Simulation summary

| Formula | Space group | Case | observed | Functional | Remark | Result |
|---|---|---|---|---|---|---|
| orthorhombic Ge₃Si₅ | Amm2, No. 38 | - | - | HSE06@PBE | - | computed minimum direct band gap 1.143 eV |
| SbVS4 | P-6m2 | on the lattice of SbVSe4 | - | PBE+D3(BJ) | - | ⟨dNN⟩ 2.551 angstrom; average distance from the S site to its 3 nearest neighbors 2.551 angstrom |
| trigonal Sn₃N₄ | P31c, No. 159 | - | Sn3N4 (γ, spinel, Fd-3m): band gap 1.55 eV | PBE+D3 | doubtful: the gap is so narrow that the bands may be crossed or inverted | computed minimum direct band gap 0.150 eV |
| monoclinic Ge₅Si₁₁ | Pm, No. 6 | +2% biaxial strain parallel to (010) | - | PET-OMAD-S (machine-learned potential) | - | E_strain 8.997 meV/atom; average in-plane normal stress (+ tensile, − compressive) 3.376 GPa |
| trigonal CdZnS₂ | P3m1, No. 156 | - | - | PET-OMat-S+D3(BJ) (machine-learned potential) | - | C44 18.34 GPa; VRH Poisson's ratio 0.351; aggregate compressional wave velocity VP 4.555 km s⁻¹; polycrystalline shear wave velocity 2.185 km s⁻¹; elastic Debye temperature θD 260.1 K |
| cubic HgS₂ | Pa3̄, No. 205 | - | - | PET-MAD-S 1.6 (machine-learned potential) | doubtful: the cell is unstable against strain in DFT | polycrystalline shear modulus in the Voigt-Reuss-Hill approximation 5.94 GPa; VRH Young's modulus 17.14 GPa; C11 51.15 GPa; C12 49.44 GPa; C44 15.93 GPa; VRH Poisson's ratio 0.443 |
| Se | P3121 | +2.4% biaxial strain in the (0001) plane | unstrained Se (trigonal, P3121): highest zone-centre phonon 29.5 meV (A1 mode, Raman) | PET-OMat-S+D3(BJ) (machine-learned potential) | without LO-TO splitting | highest Γ-point phonon frequency 211 cm^-1 |
| monoclinic HgPb₂Sn | Cm, No. 8 | at p = 3 GPa | - | DFT (PBEsol) | - | computed bandgap energy 0.00 eV |
| tetragonal SnCdSe₂ | P4/mmm, No. 123 | uniaxial strain ε = +1.2% along [001] | - | DFT (r2SCAN) | - | strain averaged over the two transverse directions -0.205 % |
| tetragonal AlSi₂NbO₈ | I4̄m2, No. 119 | - | - | DFT (LDA) | doubtful: it includes the strain energy of another functional's geometry | formation energy -3.02 eV atom⁻¹ |
| ZrPtS4 | - | sheet | - | DFT (LDA) | - | IP 6.10 eV |
| Fe3AlB | Pm-3m | - | - | PET-OMat-S (machine-learned potential) | - | compression modulus 168 GPa |
| CoIrNi2CuAl5 | Pm | - | - | DFT (PBE) | - | DOS near EF (about ±0.2 eV) 0.363 states/eV per atom; spin polarisation near the Fermi level 0.41 %; largest atomic spin magnetic moment 0.274 μ_B |
| tetragonal Sc₃In₂N₅ | I4/mmm, No. 139 | -0.75% biaxial strain parallel to (110) | - | DFT (PBEsol) | doubtful: the gap is so narrow that the bands may be inverted | CBM effective mass 0.23 m_e |
| monoclinic SrVGeO₅ | C2/c, No. 15 | - | - | PBE+U | - | volume per atom 13.0 Å³/atom |
| rhombohedral CoCu₂Al | R3̄m, No. 166 | - | - | DFT (PBEsol) | - | DOS near EF (about ±0.2 eV) 0.674 states/eV per atom; Fermi velocity averaged over the Fermi surface 3.569 10⁵ m/s; spin polarisation near the Fermi level -44.46 %; largest atomic spin magnetic moment 1.596 μ_B |
| SrMnBi2 | I-4m2 | +1.5% uniaxial strain along [110] | - | DFT (PBEsol) | - | cell parameter a 4.537 angstrom; unit cell dimension c 22.18 angstrom; volumetric mass density 8.157 g/cm^3; ⟨dNN⟩ 3.045 angstrom; shortest Mn–X distance (X in the first shell) 2.785 angstrom; d_max from Mn to its first coordination shell 2.785 angstrom |
| orthorhombic BaPbZr₂O₆ | Pmm2, No. 25 | -3% (001) biaxial strain, out-of-plane dimension fixed | - | DFT (LDA) | - | computed minimum direct band gap 3.732 eV |
| Ag3Cu3SnSb | Pmm2 | -1% biaxial strain in the (001) plane | - | PET-OMAD-S (machine-learned potential) | - | E_strain 1.465 meV/atom; average in-plane normal stress (+ tensile, − compressive) -1.362 GPa |
| monoclinic BiPN₂Cl₄ | Cm, No. 8 | - | - | HSE06@PBE | - | computed minimum direct band gap 2.208 eV |
| triclinic LiMnO₂ | P1̄, No. 2 | - | LiMnO2 (Pmmn): ordered moment 3.69 μB (for Mn, 11 K, neutron powder diffraction) | LDA+U | - | largest atomic spin magnetic moment 3.448 μ_B |
| trigonal BiSbSe₂ | P3m1, No. 156 | - | - | PBE+D3(BJ) | - | cell parameter a 4.160 angstrom; unit cell dimension c 22.41 angstrom; volumetric mass density 7.247 g/cm^3; ⟨dNN⟩ 2.892 angstrom |
| monoclinic SnGe₂Si₂ | Cm, No. 8 | -3% biaxial strain parallel to (100) | - | DFT (PBEsol) | - | computed bandgap energy 0.00 eV |
| orthorhombic MgZn₂O₃ | Imm2, No. 44 | - | - | RPBE | doubtful: it includes the strain energy of another functional's geometry | formation energy -1.63 eV atom⁻¹ |